r2SCAN run on LaLuO3 [P3m1] finished: calculated smallest direct gap = 4.853 eV; vs expt.: LaLuO3 (Pnma): optical gap = 5.6 eV (at an unstated temperature, on a single crystal)
HSE06@PBE run on Ba3SSe2 [P-6m2] finished: calculated smallest direct gap = 3.149 eV
PBEsol run on ZrSnHf2Si4O16 [Immm], under biaxial strain of -3.6% in the (001) plane finished: calculated smallest direct gap = 2.110 eV
PBE0 run on Cs2In2Br3F3 [R3m] finished: calculated smallest direct gap = 4.416 eV
PBEsol run on BeZn3S4 [P3m1] finished: calculated smallest direct gap = 2.549 eV
r2SCAN run on Li3TaO4 [Pmn21], +1% uniaxial strain along [001] finished: calculated smallest direct gap = 6.227 eV; vs expt.: unstrained Li3TaO4 (alloy, Fm-3m): smallest direct gap = 4.95 eV (diffuse reflectance)
HSE06@PBE run on tetragonal rutile SnO2, uniaxial strain ε = +1% along [001] finished: calculated smallest direct gap = 2.652 eV; vs expt.: unstrained SnO2 (P42/mnm): band gap = 3.6 eV (bulk)
HSE06 run on HfGe2TiO8 [C2/m], under biaxial strain of -1% in the (010) plane finished: calculated smallest direct gap = 3.127 eV
AM05 run on SnC [P63mc], under biaxial strain of +3% in the (0001) plane finished: calculated smallest direct gap = 0.514 eV
PBE+D3(BJ) run on rock-salt LiBr [Fm-3m] finished: calculated smallest direct gap = 5.218 eV; vs expt.: band gap = 7.6 eV (NaCl structure)
PBE+D3(BJ) run on ScSbSe2Te [R3m] finished: calculated smallest direct gap = 0.627 eV
PBE run on ZrTi3O8 [Cm], uniaxial strain ε = +2% along [100] finished: calculated smallest direct gap = 2.679 eV
WC run on laffittite (AgHgAsS3), under biaxial strain of -4.5% in the (001) plane finished: calculated smallest direct gap = 1.322 eV; vs expt.: unstrained AgHgAsS3 (Cc): band gap = 1.9 eV (powder)
LDA run on beta-Zn2V2O7 [C2/m], -3.6% uniaxial strain along [100] finished: calculated smallest direct gap = 1.744 eV
PBE+D3 run on zinc-blende AlP [F-43m], under biaxial strain of +1% in the (001) plane finished: calculated smallest direct gap = 3.118 eV; vs expt.: unstrained AlP (zincblende, F-43m): smallest direct gap = 3.62 eV (298 K)
PBE+D3(BJ) run on Al5Sb4As [R3m] finished: calculated smallest direct gap = 0.485 eV
HSE06 run on Cu3AsS4 [Pmn21], under biaxial strain of +1.5% in the (001) plane finished: calculated smallest direct gap = 0.582 eV; vs expt.: unstrained Cu3AsS4 (Pmn21): smallest direct gap = 1.44 eV (optical and photocurrent spectra)
r2SCAN run on Be2ZnH6 [C222] finished: calculated smallest direct gap = 6.056 eV
HSE06@PBE run on Al8Te2Se3S3 [P3m1] finished: calculated smallest direct gap = 1.852 eV
HSE06+D3(BJ) run on Mg2CdHg3O6 [R3], under biaxial strain of +1% in the (0001) plane finished: calculated smallest direct gap = 0.699 eV
PBEsol run on Pb2SnTiO6 [Amm2], under biaxial strain of +0.5% in the (001) plane finished: calculated smallest direct gap = 2.209 eV
HSE06@PBE run on cubic LaAlO3, shear strain of +1.12% between the [001] and [110] directions finished: calculated smallest direct gap = 5.268 eV; vs expt.: unstrained LaAlO3 (perovskite, R-3c): band gap = 5.6 eV
WC run on half-Heusler VFeSb, constrained to the NbFeSb lattice finished: calculated smallest direct gap = 0.829 eV
GW (G0W0@PBE) run on cubic AgTaO3, under biaxial strain of +1.5% in the (001) plane finished: calculated smallest direct gap = 3.548 eV
optB86b-vdW run on TlGaSeTe [Fmmm], uniaxial strain ε = +1.6% along [100] finished: calculated smallest direct gap = 0.346 eV
HSE06 run on GeBi2Ga2S7 [P-3m1] (remark: doubtful: the step to a band edge, which was taken from another method's bands, may not hold here) finished: calculated smallest direct gap = 1.224 eV
GW (G0W0@PBE) run on cubic perovskite BaZrO3, pressure 8 GPa, Pm-3m symmetry before optimization finished: calculated smallest direct gap = 4.936 eV; vs expt.: BaZrO3 (cubic perovskite, Pm-3m) at ambient pressure: smallest direct gap = 5.3 eV (Gamma-Gamma)
HSE06 run on Ba3Zr2O7 [I4/mmm] finished: calculated smallest direct gap = 4.851 eV
HSE06@PBE run on In2YAlN4 [P3m1], under biaxial strain of +0.75% in the (0001) plane finished: calculated smallest direct gap = 1.580 eV
r2SCAN run on TiZrO4 [P-4m2] finished: calculated smallest direct gap = 2.811 eV; vs expt.: TiZrO4 (alloy, Pbcn): band gap = 3.65 eV (diffuse reflectance at room temperature)
HSE06 run on BaO [P4/nmm] finished: calculated smallest direct gap = 4.274 eV; vs expt.: BaO (NaCl type, Fm-3m): smallest direct gap = 3.98 eV (single crystal, 2 K, direct gap at X point)
HSE06@PBE run on Na3RbF4 [Cmmm] finished: calculated smallest direct gap = 7.510 eV